Formula & Symmetry & Theory & Remark & Result & measured \\
\hline
SrIrTeO6 & P312 & r2SCAN & - & computed smallest direct band-gap energy E_g,dir 0.52 eV & - \\
AlInO3 & Pnma, No. 62 & r2SCAN & - & computed smallest direct band-gap energy E_g,dir 3.21 eV & - \\
Ag2NiF4 & Pbam & r2SCAN+U & - & computed smallest direct band-gap energy E_g,dir 1.50 eV & - \\
Sr3CoPtO6 & C2/c & r2SCAN+U & - & computed smallest direct band-gap energy E_g,dir 2.99 eV; computed E_g (with SOC) 2.75 eV & - \\
LuRbS2 & R-3m, No. 166 & r2SCAN+rVV10 & - & computed smallest direct band-gap energy E_g,dir 3.43 eV & - \\
NaCsS & P4/nmm, No. 129 & r2SCAN+rVV10 & - & computed smallest direct band-gap energy E_g,dir 3.07 eV & - \\
K2Zn2Be2Si3O11 & Imma & r2SCAN & - & computed smallest direct band-gap energy E_g,dir 4.34 eV & - \\
ULiN2 & I41/amd, No. 141 & r2SCAN & - & computed smallest direct band-gap energy E_g,dir 0.91 eV; computed E_g (with SOC) 0.28 eV & - \\
K2AlF5·H2O & Cmcm, No. 63 & r2SCAN & - & computed smallest direct band-gap energy E_g,dir 7.12 eV & - \\
ordered Mg0.5Hg0.5Se & Pmn21, No. 31 & r2SCAN+rVV10 & - & computed smallest direct band-gap energy E_g,dir 0.89 eV; computed E_g (with SOC) 0.84 eV & - \\
barium indate (Ba2In2O5) & C2/c, No. 15 & r2SCAN & - & computed smallest direct band-gap energy E_g,dir 1.32 eV & Ba2In2O5 (Ima2): optical gap = 2.94 eV (at an unstated temperature, by diffuse reflectance spectroscopy, on a polycrystal) \\
CdCu2GeTe2Se2 & C2, No. 5 & r2SCAN+rVV10 & - & computed smallest direct band-gap energy E_g,dir 0.18 eV; computed E_g (with SOC) 0.11 eV & - \\
Sm2O2Te & I4/mmm, No. 139 & r2SCAN & 4f levels left out & computed smallest direct band-gap energy E_g,dir 2.68 eV; computed E_g (with SOC) 1.75 eV; computed SOC-corrected minimum direct gap 2.39 eV & - \\
GaAlB2O6 & R-3, No. 148 & r2SCAN & - & computed smallest direct band-gap energy E_g,dir 5.86 eV & - \\
lucabindiite (KAs4O6Cl) & - & r2SCAN+rVV10 & - & computed smallest direct band-gap energy E_g,dir 4.05 eV & - \\
Na2TiCl4 & Pbam & r2SCAN+U & - & computed smallest direct band-gap energy E_g,dir 2.34 eV & - \\
AgYS2 & P3m1, No. 156 & r2SCAN & - & computed smallest direct band-gap energy E_g,dir 2.71 eV & - \\
SnBeAg2S4 & I-42m, No. 121 & r2SCAN & - & computed smallest direct band-gap energy E_g,dir 0.79 eV; computed E_g (with SOC) 0.78 eV & - \\
Gd2CF2 & P-3m1, No. 164 & r2SCAN & - & computed smallest direct band-gap energy E_g,dir 1.40 eV & - \\
clinohedrite (CaZnSiO4·H2O) & - & r2SCAN & - & computed smallest direct band-gap energy E_g,dir 4.34 eV & - \\
SnMgAg2S4 & I-4, No. 82 & r2SCAN & - & computed smallest direct band-gap energy E_g,dir 1.26 eV; computed E_g (with SOC) 1.25 eV & - \\
FePO4·H2O & C2/c, No. 15 & r2SCAN+U & - & computed smallest direct band-gap energy E_g,dir 2.34 eV & - \\
orthorhombic yttrium manganite & Pnma, No. 62 & r2SCAN+U & - & computed smallest direct band-gap energy E_g,dir 0.54 eV & YMnO3 (P63cm): optical gap = 1.35 eV (powder, absorption edge) \\
NiMgYbH4 & P213, No. 198 & r2SCAN & - & computed smallest direct band-gap energy E_g,dir 0.77 eV; computed E_g (with SOC) 0.38 eV & - \\